DFT results

When triclinic Mo6PbSe6S2 (space group P1) is calculated with a Pourbaix diagram (r2SCAN, with tabulated energies of ions and oxides), the fraction of non-O, non-H atoms dissolved or released as gas at pH 0 and 0 V is 20 %, the Pilling–Bedworth ratio for the O-containing solids formed at pH 0 and 0 V is 0.0 and the Pourbaix decomposition energy at pH 0 and 0 V is 0.26 eV per atom.
When hexagonal Mo3TlS3 (space group P6_3/m) is calculated with a Pourbaix diagram (r2SCAN+rVV10, with tabulated energies of ions and oxides), the fraction of non-O, non-H atoms dissolved or released as gas at pH 0 and 0 V is 36 %, the Pilling–Bedworth ratio for the O-containing solids formed at pH 0 and 0 V is 0.0 and the Pourbaix decomposition energy at pH 0 and 0 V is 0.43 eV per atom.
When rhombohedral Mo3Te4 (space group R-3) is calculated with a Pourbaix diagram (r2SCAN+D4, with tabulated energies of ions and oxides), the fraction of non-O, non-H atoms dissolved or released as gas at pH 0 and 0 V is 43 % and the Pilling–Bedworth ratio for the O-containing solids formed at pH 0 and 0 V is 0.0.
When hexagonal Mo3TlSe3 (space group P6_3/m) is calculated with a Pourbaix diagram (r2SCAN+rVV10, with tabulated energies of ions and oxides), the fraction of non-O, non-H atoms dissolved or released as gas at pH 0 and 0 V is 36 %, the Pilling–Bedworth ratio for the O-containing solids formed at pH 0 and 0 V is 0.0 and the Pourbaix decomposition energy at pH 0 and 0 V is 0.38 eV per atom.